Compound	Symmetry	Method	Remark	low-frequency dielectric constant	experimental value
boron carbide	Cm, no. 8	PBE+D3	-	8	B4C (rhombohedral, R-3m): static permittivity 10
1T-zirconium(IV) sulfide	-	BLYP	it relaxed far from the starting structure	25	static permittivity 34.5 (CdI2 type, in the basal plane, 298 K, from oscillator fit to reflectance, infrared reflectance)
rock-salt potassium bromide	Fm-3m, no. 225	revPBE+D3	-	5	static permittivity 4.9 (B1, 10^2 to 10^10 Hz)
barium magnesium fluoride	Cmc2_1, no. 36	revPBE+D3	-	12	BaMgF4 (Cmc21): static permittivity 10 (film)
Ba3NiTa2O9	P-3m1	LDA	-	25	static permittivity 23 (perovskite, ceramic, microwave frequency)
chalcopyrite-type zinc silicon phosphide	-	PBE0	-	10	static permittivity 11.52 (average over crystal directions)
KF	Fm-3m	PBE+D3	-	6	static permittivity 5.46 (tabulated)
chalcopyrite CuGaS2	I-42d	revPBE	-	12	static permittivity 7.6
La2Ti2O7	P21	LDA	-	54	static permittivity 50 (ceramic)
iron pyrite (FeS2)	-	r²SCANh	-	12	static permittivity 24.11
SrGa2O4	P21/c	HSE06	-	10	static permittivity 9.2 (ceramic, microwave frequency, sintered at 1275 C)
hübnerite (manganese(II) tungstate)	-	HSE06	-	16	static permittivity 19.3 (298 K, component eps11, 5-500 kHz)